cubic ThScIn₆ [No. 225]; r2SCAN+rVV10; highest Γ-point phonon frequency without LO–TO splitting 165 cm-1; lowest optical phonon frequency 50 cm-1; frequency of Sc vibrating in phase with its periodic images 147 cm-1
tetragonal Ti₂CuH₂ [No. 139]; r2SCAN; highest Γ-point phonon frequency without LO–TO splitting 1353 cm-1; lowest optical phonon frequency 158 cm-1; frequency of H vibrating in phase with its periodic images 1248 cm-1
orthorhombic NaBC₄O₈ [No. 63]; r2SCAN; highest Γ-point phonon frequency without LO–TO splitting 1838 cm-1; phonon frequency ω of the strongest Raman-active mode with 120 < ω < 400 cm⁻¹ 138 cm-1; absolute Raman efficiency of the dominant line in the 120–400 cm⁻¹ window 36.7 10⁻⁹ per cm and steradian; total Raman dS/dΩ (non-LO modes, 120–400 cm⁻¹) 113.1 10⁻⁹ per cm and steradian; peak area of the strongest Raman mode in the 120–400 cm⁻¹ region normalized to the area of the entire spectrum 10 %
K2CaH2F2 [I4/mmm]; r2SCAN+rVV10; highest Γ-point phonon frequency without LO–TO splitting 1073 cm-1; wavenumber of the most intense infrared absorption band 361 cm-1; strongest IR peak intensity normalized to the sum of all IR intensities 57 %; integrated intensity of the strongest infrared band 3343 km/mol per formula unit; ΣI_IR/V (all modes) 44.50 km/mol per Å³
hexagonal KZnAs [No. 187]; r2SCAN; highest Γ-point phonon frequency without LO–TO splitting 243 cm-1; wavenumber of the most intense Raman band 243 cm-1; scattering efficiency S of the strongest band at Raman shifts above 50 cm⁻¹ 6640.9 10⁻⁹ per cm and steradian; total Raman dS/dΩ (non-LO modes with ω > 50 cm⁻¹) 7634.0 10⁻⁹ per cm and steradian; integrated intensity of the strongest Raman mode normalized to the total spectral area 87 %
NaY(PO4)F [C2/m]; r2SCAN; highest Γ-point phonon frequency without LO–TO splitting 1084 cm-1; phonon frequency ω of the strongest Raman-active mode with 700 < ω < 1400 cm⁻¹ 998 cm-1; absolute Raman efficiency of the dominant line in the 700–1400 cm⁻¹ window 40.0 10⁻⁹ per cm and steradian; total Raman dS/dΩ (non-LO modes, 700–1400 cm⁻¹) 86.8 10⁻⁹ per cm and steradian; peak area of the strongest Raman mode in the 700–1400 cm⁻¹ region normalized to the area of the entire spectrum 26 %
hexagonal Ti₂AlN [No. 194]; r2SCAN; highest Γ-point phonon frequency without LO–TO splitting 600 cm-1; lowest optical phonon frequency 109 cm-1; rms vibrational wavenumber 346 cm-1
rhombohedral ordered Mg₀.₅Zn₀.₅TiO₃ [No. 146]; r2SCAN; highest Γ-point phonon frequency without LO–TO splitting 790 cm-1; phonon frequency ω of the strongest Raman-active mode with 120 < ω < 400 cm⁻¹ 293 cm-1; absolute Raman efficiency of the dominant line in the 120–400 cm⁻¹ window 536.6 10⁻⁹ per cm and steradian; total Raman dS/dΩ (non-LO modes, 120–400 cm⁻¹) 2234.4 10⁻⁹ per cm and steradian; peak area of the strongest Raman mode in the 120–400 cm⁻¹ region normalized to the area of the entire spectrum 14 %
LaPd6B2 [P6/mmm]; r2SCAN; highest Γ-point phonon frequency without LO–TO splitting 596 cm-1; lowest optical phonon frequency 76 cm-1; frequency of La vibrating in phase with its periodic images 92 cm-1
orthorhombic SeO₂ [No. 26]; r2SCAN; highest Γ-point phonon frequency without LO–TO splitting 936 cm-1; phonon frequency ω of the strongest Raman-active mode with 120 < ω < 400 cm⁻¹ 246 cm-1; absolute Raman efficiency of the dominant line in the 120–400 cm⁻¹ window 259.5 10⁻⁹ per cm and steradian; total Raman dS/dΩ (non-LO modes, 120–400 cm⁻¹) 1025.2 10⁻⁹ per cm and steradian; peak area of the strongest Raman mode in the 120–400 cm⁻¹ region normalized to the area of the entire spectrum 11 %
cubic ScInPb₆ [No. 225]; r2SCAN+rVV10; highest Γ-point phonon frequency without LO–TO splitting 125 cm-1; lowest optical phonon frequency 24 cm-1; frequency of Sc vibrating in phase with its periodic images 117 cm-1
orthorhombic GaSCl [No. 62]; r2SCAN+rVV10; highest Γ-point phonon frequency without LO–TO splitting 431 cm-1; wavenumber of the most intense Raman band 335 cm-1; scattering efficiency S of the strongest band at Raman shifts above 50 cm⁻¹ 691.9 10⁻⁹ per cm and steradian; total Raman dS/dΩ (non-LO modes with ω > 50 cm⁻¹) 1601.5 10⁻⁹ per cm and steradian; Raman peak area ratio A_strongest/A_total for non-LO modes above 50 cm⁻¹ 43 %
monoclinic Ge₃Cl₄F₄ [No. 5]; r2SCAN+rVV10; highest Γ-point phonon frequency without LO–TO splitting 590 cm-1
tetragonal Li₂ScAl [No. 139]; r2SCAN; highest Γ-point phonon frequency without LO–TO splitting 418 cm-1; lowest optical phonon frequency 136 cm-1; rms vibrational wavenumber 295 cm-1
Hf2PdH2 [I4/mmm]; r2SCAN; highest Γ-point phonon frequency without LO–TO splitting 1195 cm-1; lowest optical phonon frequency 99 cm-1; frequency of H vibrating in phase with its periodic images 1148 cm-1
tetragonal SrCd₄Ge₃ [No. 123]; r2SCAN; highest Γ-point phonon frequency without LO–TO splitting 225 cm-1; lowest optical phonon frequency 30 cm-1; frequency of Sr vibrating in phase with its periodic images 80 cm-1
orthorhombic Ti₄NiH₅ [No. 44]; r2SCAN; highest Γ-point phonon frequency without LO–TO splitting 1412 cm-1; lowest optical phonon frequency 110 cm-1; frequency of H vibrating in phase with its periodic images 1273 cm-1
tetragonal TlCu₂Se₂ [No. 139]; r2SCAN; highest Γ-point phonon frequency without LO–TO splitting 193 cm-1; lowest optical phonon frequency 33 cm-1; frequency of Tl vibrating in phase with its periodic images 30 cm-1
CaCu5-type YCu₅ [No. 191]; r2SCAN; highest Γ-point phonon frequency without LO–TO splitting 269 cm-1; lowest optical phonon frequency 50 cm-1; frequency of Y vibrating in phase with its periodic images 117 cm-1
monoclinic Cs₂GeS₃ [No. 12]; r2SCAN+rVV10; highest Γ-point phonon frequency without LO–TO splitting 433 cm-1; phonon frequency ω of the strongest Raman-active mode with 120 < ω < 400 cm⁻¹ 353 cm-1; absolute Raman efficiency of the dominant line in the 120–400 cm⁻¹ window 322.6 10⁻⁹ per cm and steradian; total Raman dS/dΩ (non-LO modes, 120–400 cm⁻¹) 719.4 10⁻⁹ per cm and steradian; peak area of the strongest Raman mode in the 120–400 cm⁻¹ region normalized to the area of the entire spectrum 31 %
rhombohedral KZn₄P₃ [No. 166]; r2SCAN; highest Γ-point phonon frequency without LO–TO splitting 328 cm-1; lowest optical phonon frequency 50 cm-1; frequency of K vibrating in phase with its periodic images 118 cm-1
RbOCN [P4/mmm]; r2SCAN; highest Γ-point phonon frequency without LO–TO splitting 2301 cm-1; phonon frequency ω of the strongest Raman-active mode with 120 < ω < 400 cm⁻¹ 175 cm-1; absolute Raman efficiency of the dominant line in the 120–400 cm⁻¹ window 0.3 10⁻⁹ per cm and steradian; total Raman dS/dΩ (non-LO modes, 120–400 cm⁻¹) 0.3 10⁻⁹ per cm and steradian; peak area of the strongest Raman mode in the 120–400 cm⁻¹ region normalized to the area of the entire spectrum 0.0 %
hexagonal NaCu₃Sb₅ [No. 191]; r2SCAN; highest Γ-point phonon frequency without LO–TO splitting 183 cm-1; lowest optical phonon frequency -83 cm-1
SrMg4Sn4 [P4/mmm]; r2SCAN; highest Γ-point phonon frequency without LO–TO splitting 231 cm-1; lowest optical phonon frequency 54 cm-1; frequency of Sr vibrating in phase with its periodic images 75 cm-1
cubic Cs₂PaTaO₆ [No. 225]; r2SCAN; highest Γ-point phonon frequency without LO–TO splitting 782 cm-1; phonon frequency ω of the strongest Raman-active mode with 120 < ω < 400 cm⁻¹ 384 cm-1; absolute Raman efficiency of the dominant line in the 120–400 cm⁻¹ window 18.7 10⁻⁹ per cm and steradian; total Raman dS/dΩ (non-LO modes, 120–400 cm⁻¹) 33.3 10⁻⁹ per cm and steradian; peak area of the strongest Raman mode in the 120–400 cm⁻¹ region normalized to the area of the entire spectrum 19 %
cubic LaOF [No. 216]; r2SCAN; highest Γ-point phonon frequency without LO–TO splitting 358 cm-1; phonon frequency ω of the strongest Raman-active mode with 120 < ω < 400 cm⁻¹ 231 cm-1; absolute Raman efficiency of the dominant line in the 120–400 cm⁻¹ window 220.0 10⁻⁹ per cm and steradian; total Raman dS/dΩ (non-LO modes, 120–400 cm⁻¹) 402.0 10⁻⁹ per cm and steradian; peak area of the strongest Raman mode in the 120–400 cm⁻¹ region normalized to the area of the entire spectrum 55 %
tetragonal Li₂RhP₂ [No. 127]; r2SCAN; highest Γ-point phonon frequency without LO–TO splitting 499 cm-1; lowest optical phonon frequency 137 cm-1; rms vibrational wavenumber 301 cm-1
hexagonal LiBrO₃ [No. 173]; r2SCAN; highest Γ-point phonon frequency without LO–TO splitting 834 cm-1; phonon frequency ω of the strongest Raman-active mode with 120 < ω < 400 cm⁻¹ 371 cm-1; absolute Raman efficiency of the dominant line in the 120–400 cm⁻¹ window 115.9 10⁻⁹ per cm and steradian; total Raman dS/dΩ (non-LO modes, 120–400 cm⁻¹) 314.3 10⁻⁹ per cm and steradian; peak area of the strongest Raman mode in the 120–400 cm⁻¹ region normalized to the area of the entire spectrum 14 %
orthorhombic LaRhIn₂ [No. 63]; r2SCAN; highest Γ-point phonon frequency without LO–TO splitting 157 cm-1; lowest optical phonon frequency 73 cm-1; frequency of La vibrating in phase with its periodic images 97 cm-1
orthorhombic KAlBr₄ [No. 52]; r2SCAN; highest Γ-point phonon frequency without LO–TO splitting 419 cm-1; phonon frequency ω of the strongest Raman-active mode with 120 < ω < 400 cm⁻¹ 207 cm-1; absolute Raman efficiency of the dominant line in the 120–400 cm⁻¹ window 114.7 10⁻⁹ per cm and steradian; total Raman dS/dΩ (non-LO modes, 120–400 cm⁻¹) 135.9 10⁻⁹ per cm and steradian; peak area of the strongest Raman mode in the 120–400 cm⁻¹ region normalized to the area of the entire spectrum 47 %
rhombohedral Li₂OsSi [No. 166]; r2SCAN; highest Γ-point phonon frequency without LO–TO splitting 559 cm-1; lowest optical phonon frequency 91 cm-1; rms vibrational wavenumber 336 cm-1
tetragonal Li₂CN₂ [No. 139]; r2SCAN; highest Γ-point phonon frequency without LO–TO splitting 2057 cm-1; phonon frequency ω of the strongest Raman-active mode with 120 < ω < 400 cm⁻¹ 290 cm-1; absolute Raman efficiency of the dominant line in the 120–400 cm⁻¹ window 90.7 10⁻⁹ per cm and steradian; total Raman dS/dΩ (non-LO modes, 120–400 cm⁻¹) 91.9 10⁻⁹ per cm and steradian; peak area of the strongest Raman mode in the 120–400 cm⁻¹ region normalized to the area of the entire spectrum 42 %; vs measured: highest zone-centre phonon = 2035 cm⁻¹ (powder, diffuse-reflectance FTIR)